{"compound": "SrCd2TeO6", "space_group": "#148", "method": "GGA-PBEsol", "lowest optical phonon frequency at Γ (imaginary shown as negative) [1/cm]": 77.87, "⟨ε∞⟩": 4.379, "isotropically averaged refractive index n(λ → ∞)": 2.093, "ne − no": -0.021}
{"compound": "BaSrMg4Ag6", "space_group": "#191", "system": "+4.5% biaxial strain in the (10-10) plane", "method": "PET-OMAD-S (machine-learned potential)", "V/N [A^3/atom]": 24}
{"compound": "L12 Pt3Pb", "method": "EAM (force field)", "V/N [A^3/atom]": 19, "lab value": "volume = 16.71 Å³/atom (diffraction)"}
{"compound": "BaCa3Zn2", "space_group": "P4mm", "method": "PET-OMat-S (machine-learned potential)", "remark": "without LO-TO splitting", "highest optical phonon frequency at Γ [1/cm]": 163}
{"compound": "SrCu2SiSe4", "space_group": "#121", "method": "r²SCAN+rVV10", "V/N [A^3/atom]": 22}
{"compound": "Ga3Al3Sb5As", "space_group": "P3m1", "method": "DD-RSH-CAM", "computed band gap Eg [eV]": 0.6}
{"compound": "MnP-type NiGe", "system": "-3% biaxial strain in the (001) plane", "method": "GGA-PBEsol", "V/N [A^3/atom]": 13, "lab value": "unstrained NiGe (Pnma): volume = 13.40 Å³/atom (diffraction)"}
{"compound": "MgCd4Te5", "space_group": "I-4", "method": "PET-OMAD-S+D3(BJ) (machine-learned potential)", "bulk modulus [GPa]": 44}
{"compound": "In2Ga3P3Se3", "space_group": "#25", "method": "AM05", "remark": "doubtful: it includes the strain energy of another functional's geometry", "formation energy per atom [eV per atom]": -0.4}
{"compound": "L12 HfIr3", "system": "at 2 GPa", "method": "vdW-DF-cx", "V/N [A^3/atom]": 15, "lab value": "HfIr3 (Pm-3m) at ambient pressure: volume = 15.23 Å³/atom (diffraction)"}
{"compound": "Ba2CuO2F", "space_group": "#166", "method": "r²SCAN", "remark": "doubtful", "directional harmonic mean hole mass ⟨1/mh*⟩⁻¹ [m_e]": 5.839}
{"compound": "Ti3Sn", "space_group": "#223", "method": "OFR2", "mean density of states in a window of roughly ±0.2 eV centred on EF [states/eV per atom]": 1.635}